We ran DD-RSH-CAM on LaZnPO (R-3m) and found that its calculated band gap E_g is 2.22 eV. Experiment gives LaZnPO (phase not stated) an optical gap of 1.7 eV (direct allowed; weak absorption tail below 3 eV, assigned with bulk data and calculations, optical absorption).
We ran HSE12+SOC on Bi₂OS₂ (#129) (strained +6.75% in shear between [001] and [100]) and found that its calculated band gap E_g is 0.71 eV. Measurements on Bi2OS2 (P4/nmm) find an optical gap of 0.99 eV (from a Tauc plot that assumes a direct transition, at an unstated temperature, by diffuse reflectance, on a powder).
We ran HSE06 on powellite (CaMoO₄) (+1.5% [110] uniaxial strain) and found that its calculated band gap E_g is 5.04 eV. As measured, unstrained CaMoO4 (I41/a) has a band gap of 4.76 eV (single crystal, optical absorption edge).
When CaF₂ (#58) is calculated with B3PW91, the calculated band gap E_g is 9.31 eV. Experimentally, CaF2 (fluorite, Fm-3m) has a band gap of 12.2 eV (low temperature).
When InGaZnO₄ (#160) (+0.75% [11̄00] uniaxial strain) is calculated with HSE06, the calculated band gap E_g is 2.98 eV. Measurements on unstrained InGaZnO4 (phase not stated) find a band gap of 3.4 eV.
When In₂TeSe (#99) is calculated with r²SCAN, the calculated band gap E_g is 0.00 eV.
When W₂Rh₂CuAl₃ (#99) (fixed W₂Ag₂CuAl₃ cell) is calculated with HSE12s+SOC, the calculated band gap E_g is 0.00 eV.
When Sr₂AuGe (#38) (fixed Sr₂IrGe cell) is calculated with PBEsol, the calculated band gap E_g is 0.00 eV.
We ran HISS on CuAl₆Ge₂ (#189) and found that its calculated band gap E_g is 0.00 eV.
When In2B3N5 (I-4m2) (at 2 GPa) is calculated with r2SCAN50+SOC, the calculated band gap E_g is 4.83 eV.
When Sc9Ni2Pd (Immm) is calculated with HSE06, the calculated band gap E_g is 0.00 eV.
When K₂YO₆Cl (#225) is calculated with HSE06, the calculated band gap E_g is 2.56 eV.